Calculated properties

Within DFT (PBEsol), WSe3 (Pm-3m) (+1.6% biaxial strain in the (001) plane) (remark: doubtful: the k-mesh, or the interpolation on it, may be too coarse; without LO-TO splitting) is found to have an ω$_{max}$(Γ) of 252 cm-1.
ordered SrScIn$_{0.75}$Ga$_{0.25}$ (#107) was studied in r2SCAN meta-GGA, where its formation energy equals -0.5 eV atom⁻¹.
HfCaN$_2$ (#166) was studied in PET-MAD-S 1.6 (machine-learned potential) (remark: without LO-TO splitting), where its ω$_{max}$(Γ) equals 636 cm-1.
ZnBaO$_2$ (#63) (at p = 5 GPa) was studied in rigid-ion Morse (force field), where its V/N equals 15 Å³/atom. As measured, ZnBaO2 (P3121) at ambient pressure has a volume of 17.00 Å³/atom (diffraction).
W2RuNi (P4/mmm) was studied in r2SCAN meta-GGA, where its density of electronic states g(E) within roughly 0.2 eV on either side of the Fermi level equals 0.521 states/eV per atom, its average band velocity magnitude at E$_F$ equals 5.309 10⁵ m/s, its direction-averaged ω$_p$ equals 5.850 eV, its free-carrier plasma energy in the ab plane equals 5.974 eV, its c-axis Drude plasma frequency equals 5.593 eV and its directionally averaged resistivity–mean free path product equals 9.291 10⁻¹⁶ Ω m².
AgNiSc$_2$ (#123) was studied in SevenNet-0 (machine-learned potential), where its bulk modulus equals 84 GPa.
Within DFT (PBEsol), AuYS$_2$ (#166) is found to have a formation energy of -1.3 eV atom⁻¹.
BeBa$_2$N$_2$ (#139) (under uniaxial strain of -1.5% in the [100] direction) was studied in evGW0@r2SCAN, where its theoretical band gap equals 1.5 eV.